crystal; space group; system; method; result; observed
CsNaPdP2 (110); Cmcm; -; r2SCAN+rVV10; E_surf 0.37 J/m²; -
Mo3Ir; Pm-3n; (321) surface; GGA-PBEsol; WF 4.39 eV; -
Hf3Si; Pm-3n; -; r²SCAN; bulk elastic modulus 123 GPa; -
TiGe; Cmcm; -; r²SCAN; volume 16.0 Å³/atom; -
Sr3LuBi3; P213; -; r2SCAN+rVV10; magnetic moment 0.00 Bohr magnetons per atom; -
sphalerite-type CdTe; -; -; r2SCAN+rVV10; volume 34.8 Å³/atom; volume = 34.01 Å³/atom (diffraction)
Ra2Sr2HgSi; P21/m; -; r²SCAN; "G-modulus 10 GPa; Young's modulus of elasticity 26 GPa"; -
VB2O4; C2/c; -; r2SCAN+U; magnetic moment 0.00 Bohr magnetons per atom; -
ThRhSb; F-43m; temperature: 300; r²SCAN; "largest principal value of the r2SCAN BTE lattice thermal conductivity tensor at 300 K 3.80 W/(m·K); mean κ_lat at 300 K with no phonon–isotope scattering (r2SCAN phonon BTE) 3.81 W/(m·K); relative weight of four-phonon processes in the scattering of heat-conducting phonons at 300 K (r2SCAN Boltzmann transport) 13.6 %; phonon mean free path at 50% cumulative lattice thermal conductivity at 300 K (BTE, r2SCAN) 17.7 nm; lattice contribution to the thermal conductivity along a at 300 K (Boltzmann transport, r2SCAN functional) 3.80 W/(m·K); b-axis κ_l at T = 300 K obtained by solving the BTE with the r²SCAN functional 3.80 W/(m·K)"; -
MnPd3; P63/mmc; -; GGA-PBEsol; "phonon-limited resistivity along the most conductive direction at 300 K 10.43 μΩ·cm; average current spin polarisation with electron–phonon scattering alone 67 %; magnitude of the mean phonon-limited current spin polarization 67 %; phonon-limited current spin polarization P, maximized over direction 74 %"; -
BaPd5Sb4; I-4; (100) surface; r²SCAN; E_surf 0.63 J/m²; -
V4S7; P21/m; element: S; r²SCAN; average screening contribution to the S 2p3/2 shift -0.14 eV; -
ordered In0.5Ga0.5S (10-1); P2/m; -; r2SCAN+rVV10; E_surf 0.59 J/m²; -
TlScSe2; R-3m; temperature: 900, bands: hse06, carriers: electrons, doping: 19; strained cells' levels (r2SCAN, without spin-orbit coupling); CBM deformation potential E_def 1.9 eV; -
Y3ZrO; Pm-3m; -; isotropic Eliashberg theory in r2SCAN; superconducting critical temperature T_c from the isotropic Eliashberg equations 0.9 K; -
Be7SiN6; P-3m1; temperature: 300; Boltzmann equation in PET-MAD, on a structure that the potential relaxed and DFT didn't; "mean phonon thermal conductivity κ_ph at 300 K from the Peierls-Boltzmann equation with a learned interatomic potential 20.46 W/(m·K); maximum directional lattice thermal conductivity κ_lat at T = 300 K (BTE with MLIP force constants) 22.54 W/(m·K); lattice thermal conductivity along the least conductive direction at 300 K (BTE, machine-learned potential) 16.30 W/(m·K); highest-to-lowest directional ratio of lattice thermal conductivity κ_l at 300 K obtained by solving the BTE with a machine learning potential (MLP) 1.38; Tr(κ_L)/3 of the isotope-pure crystal at 300 K from the phonon Boltzmann equation with an ML interatomic potential 20.92 W/(m·K); mean relative phonon linewidth at 300 K (BTE, machine-learning potential) 1.41 %"; -
V5Ga2C3; R-3m; -; r²SCAN; theoretical band gap 0.00 eV; -
Zn2AuInTe4; I-4; (103) surface; r²SCAN; E_surf 0.33 J/m²; -
Ca3P2F4; Pmm2; -; r²SCAN; bulk elastic modulus 71 GPa; -
NaBa2InTe3; R3m; -; r2SCAN+rVV10; "density ρ 4.83 g cm⁻³; energy above the lowest-energy combination of other phases 96 meV/atom; cohesive energy per atom 3.67 eV atom⁻¹"; -
2H-SiC; P63mc; (11-20) surface; r2SCAN+rVV10; E_surf 3.09 J/m²; SiC (phase not stated): mean surface energy = 2.8 J/m² (ceramic)
RbSbTeO6; Imma; -; r²SCAN; bulk elastic modulus 127 GPa; -
zircon-type NbBO4; -; -; r2SCAN with the gap of HSE06, with independent particles; "k (film, λ = 365 nm) 0.00; optical constant n of the film at a wavelength of 365 nm 2.41"; -
Sr4La4Al6WSiO24; P4mm; -; r²SCAN; volume 11.0 Å³/atom; -
tetragonal Mo5Si3; -; -; r²SCAN; bulk elastic modulus 256 GPa; bulk modulus = 242 GPa (single crystal, average of single-crystal elastic constants)
Rb2MgMnF6; Fm-3m; temperature: 300; r2SCAN+U; "four-phonon contribution to the total scattering rate of heat-carrying phonons at 300 K (BTE, r2SCAN+U) 13.2 %; thermal-conductivity-weighted median phonon mean free path Λ_50 at 300 K (Boltzmann transport, r2SCAN with Hubbard U) 10.8 nm"; -
BeSiP2; I-42d; temperature: 300; Boltzmann equation in r2SCAN; "avg. lattice thermal conductivity (LTC) at 300 K with the r2SCAN meta-GGA 127.0 W/(m·K); worst-direction phonon thermal conductivity k_ph at 300 K (Boltzmann transport, r2SCAN) 123.91 W/(m·K); κ_L,max/κ_L,min at 300 K (r2SCAN, BTE) 1.06; mean ratio of phonon line width to phonon frequency at 300 K (DFT-BTE, r2SCAN) 0.24 %; fraction of the phonon thermal conductivity carried by interband tunneling at 300 K (r2SCAN BTE) 0.39 %"; -
Mg2SnTa2O9 (10-14); R-3c; -; r²SCAN; ionisation energy 6.94 eV; -
NiTa2O6; P42/mnm; -; r2SCAN+U; ΔE_f -2.79 eV atom⁻¹; -
TaNb2VIr4Ge4; Pmm2; -; Meep, on r2SCAN with the gap of HSE06; WGP transmittance at 365 nm 58 %; -
Li3MgHf8Zr4N16; Fmm2; -; r²SCAN; "G-modulus 162 GPa; Young's modulus of elasticity 392 GPa"; -
Ba3Ag8; P-6m2; -; r²SCAN; magnetic moment 0.00 Bohr magnetons per atom; -